molybdenum mononitride [P6₃/mmc], at 6 GPa
functional: r2SCAN meta-GGA
atomic volume: 9.8 Å³/atom
expt.: MoN (P63mc) at ambient pressure: volume = 10.01 Å³/atom (diffraction)

Au₂Br₃Cl [Pm], at 2 GPa
functional: r2SCAN+D3(BJ)
largest Br–ligand distance in the first coordination shell: 2.554 Å
change in cell volume: -9.315 %

GeCrTe₃ [R-3]
functional: DFT-LDA
magnetic moment per atom: 0.60 μB per atom
expt.: saturation moment per atom = 0.6 μB (layered van der Waals honeycomb, single crystal, 2 K, isothermal magnetization)

lithium gallium diselenide [P-4m2]
functional: PET-MAD-S 1.6+D3(BJ) (machine-learned potential)
atomic volume: 22.6 Å³/atom
expt.: LiGaSe2 (Pna21): volume = 22.98 Å³/atom (diffraction)

Ga₆NP₅ [Pmm2]
functional: GFN1-xTB (tight binding)
remark: without LO-TO splitting
highest Γ-point phonon frequency: 393 cm^-1

Mg-Ti-Ga compound MgTiGa₂ [P4/mmm], -0.8% uniaxial strain along [001]
functional: PBEsol+DMFT
largest screened d-shell local moment in the paramagnetic phase: 0.217 μB
largest instantaneous d-shell moment m_inst: 1.689 μB
m*/m_band: 1.257

rubidium rhodium oxide (Rb₄RhO₄) [C2/m]
functional: PBEsol+SOC
magnetic moment per atom: 0.33 μB per atom

Cd2PbSiPAs3 [P1]
functional: r2SCAN meta-GGA
theoretical E_gap: 0.25 eV